Calculated properties

## rhombohedral ZnHgTe2 [R3m, #160], +3% biaxial strain in (0001), no Poisson relaxation
DFT-PBEsol results
remark: without LO-TO splitting
ω_max(Γ): 163 cm-1

## tetragonal magnesium oxide [P42/mnm, #136]
DFT-PBEsol results
remark: without LO-TO splitting
ω_max(Γ): 608 cm-1
experiment: MgO (rocksalt, Fm-3m): highest zone-centre phonon 396 cm⁻¹ (single crystal, 300 K, infrared spectroscopic ellipsometry)

## cubic PbNiHf [F-43m, #216]
LAK results
remark: without LO-TO splitting
ω_max(Γ): 216 cm-1

## monoclinic Al3Ga2InP6 [Cm, #8]
GFN1-xTB (tight binding) results
remark: without LO-TO splitting
ω_max(Γ): 403 cm-1

## wurtzite AlN [P63mc]
DFT-PBEsol results
remark: without LO-TO splitting
ω_max(Γ): 718 cm-1
experiment: AlN (F-43m): highest zone-centre phonon 646 cm⁻¹ (film, infrared spectroscopic ellipsometry)

## orthorhombic IrTiW2O8 [Cmm2, #35]
PET-OMat-S (machine-learned potential) results
remark: doubtful: it relaxed to a cell whose proportions differ from the given one's by over 8%; without LO-TO splitting
ω_max(Γ): 856 cm-1

## SnSi5C4Ge2 [P3m1]
PET-MAD-S 1.6 (machine-learned potential) results
remark: without LO-TO splitting
ω_max(Γ): 873 cm-1

## AgCo2Ni [I4/mmm]
SevenNet-l3i5 (machine-learned potential) results
remark: without LO-TO splitting
ω_max(Γ): 265 cm-1

## orthorhombic GaInN2 [Pmc21, #26], ε_[010] = -1.5%, uniaxial
GFN1-xTB (tight binding) results
remark: without LO-TO splitting
ω_max(Γ): 462 cm-1

## orthorhombic AlGa2Sb3 [Imm2, #44], P = 1.5 GPa
DFT-PBE results
remark: without LO-TO splitting
ω_max(Γ): 314 cm-1

## Cd2Zn3Se2Te3 [R3m]
PET-OMAD-S (machine-learned potential) results
remark: without LO-TO splitting
ω_max(Γ): 201 cm-1

## MoSSe [P-6m2], -2.4% uniaxial strain along [1-100]
GFN1-xTB (tight binding) results
remark: doubtful: it relaxed to a cell whose proportions differ from the given one's by over 8%; without LO-TO splitting
ω_max(Γ): 395 cm-1
experiment: MoSSe (Janus 2H-type monolayer, P3m1): highest zone-centre phonon 441 cm⁻¹ (monolayer, 298 K, Raman)

## orthorhombic VTaN2 [Imm2, #44]
DFT-PBE results
remark: without LO-TO splitting
ω_max(Γ): 700 cm-1

## rhombohedral GaAuTe2 [R-3m, #166]
PET-OMat-S (machine-learned potential) results
remark: without LO-TO splitting
ω_max(Γ): 122 cm-1

## hexagonal GaInNi8La2 [P-6m2, #187]
MACE-MPA-0 (machine-learned potential) results
remark: without LO-TO splitting
ω_max(Γ): 293 cm-1

## orthorhombic Al2In4P5As [Pmm2, #25]
PET-MAD-S 1.6 (machine-learned potential) results
remark: without LO-TO splitting
ω_max(Γ): 424 cm-1

## orthorhombic VNb [Cmmm, #65], +0.75% [100]/[001] shear strain
MACE-MPA-0 (machine-learned potential) results
remark: without LO-TO splitting
ω_max(Γ): 192 cm-1

## rhombohedral ZnCdTe2 [R3m, #160], (0001) biaxial strain, ε = -2.4%
bond-order (force field) results
remark: without LO-TO splitting
ω_max(Γ): 234 cm-1

## orthorhombic SnGeO4 [Cmmm, #65], (001) biaxial strain, ε = +1%
rigid-ion Morse (force field) results
remark: without LO-TO splitting
ω_max(Γ): 894 cm-1

## TiSi [Cmmm], +1.5% biaxial strain in the (001) plane
DFT (LDA) results
remark: without LO-TO splitting
ω_max(Γ): 369 cm-1

## monoclinic RuPt5Co2Si8 [Cm, #8]
MACE-MPA-0 (machine-learned potential) results
remark: without LO-TO splitting
ω_max(Γ): 404 cm-1

## orthorhombic VPb2ScO6 [Amm2, #38]
PET-MAD-S 1.6 (machine-learned potential) results
remark: without LO-TO splitting
ω_max(Γ): 825 cm-1

## tetragonal CdKSb [P4/nmm, #129], (001) biaxial strain, ε = -1%
DFT-r2SCAN results
remark: without LO-TO splitting
ω_max(Γ): 150 cm-1

## tetragonal Al4P2AsSb [P-42m, #111], uniaxial strain ∥ [110]: -3.6%, transverse dimensions constant
GFN1-xTB (tight binding) results
remark: without LO-TO splitting
ω_max(Γ): 428 cm-1